Within r2SCAN, AlSiO₃ (No. 162) is found to have a V/N of 11.3 A^3/atom.
Ge2SiS6 (Ibam) was studied in r2SCANh, where its V/N equals 24.0 A^3/atom.
Ce₂CoSi₂ (No. 12) was studied in r2SCAN, where its V/N equals 20.1 A^3/atom.
Within PBEsol, Sr₃AgZn (No. 11) is found to have a V/N of 33.7 A^3/atom.
Within r2SCAN, La₂Cu₂Al (No. 71) is found to have a V/N of 22.4 A^3/atom.
MgIrF₆ (No. 148) was studied in r2SCAN, where its V/N equals 12.5 A^3/atom.
Within r2SCAN, ZnBe₂Te₃ (No. 9) is found to have a V/N of 24.5 A^3/atom.
Within r2SCAN, LiRhS2 (R-3m) is found to have a V/N of 15.9 A^3/atom.
NbO(AsO₄) (No. 129) was studied in r2SCAN, where its V/N equals 13.0 A^3/atom.
Within r2SCAN+rVV10, HfBi₄ (No. 124) is found to have a V/N of 30.3 A^3/atom.
Within r2SCAN, La₂N (No. 166) is found to have a V/N of 26.6 A^3/atom.
BeSiP2 (I-42d) was studied in r2SCAN, where its V/N equals 16.7 A^3/atom.
La₅Bi₂O₁₂ (No. 12) was studied in r2SCAN, where its V/N equals 16.7 A^3/atom.
Within r2SCAN, ZnSiAsP (No. 9) is found to have a V/N of 20.1 A^3/atom.
Within LDA, PtSi (P212121) is found to have a V/N of 14.7 A^3/atom. When PtSi (Pnma) is measured, the volume is 14.95 Å³/atom (diffraction).
Rb4Au7Sn2 (R-3m) was studied in r2SCAN, where its V/N equals 30.4 A^3/atom. Experiment gives it a volume of 29.88 Å³/atom (diffraction).
Within r2SCAN, FeB-type HfB (Pnma) is found to have a V/N of 12.9 A^3/atom.
Within r2SCAN+rVV10, AuSn₃Se₂ (No. 139) is found to have a V/N of 24.7 A^3/atom.
Within HSE06+D3, low-temperature GeS₂ (No. 43) is found to have a V/N of 24.5 A^3/atom. When it is measured, the volume is 24.82 Å³/atom (diffraction).
Within r2SCAN, LiNb₈O₁₀ (No. 141) is found to have a V/N of 12.4 A^3/atom.
SrLaTa₂O₃N₃ (No. 155) was studied in HSE06, where its V/N equals 13.1 A^3/atom.
Within r2SCAN+rVV10, Ba₈CuIn₂ (No. 12) is found to have a V/N of 43.4 A^3/atom.
Y₂IrGa₃ (No. 8) was studied in r2SCAN, where its V/N equals 19.7 A^3/atom.
Ra2Sc2O5 (Pbam) was studied in r2SCAN, where its V/N equals 16.4 A^3/atom.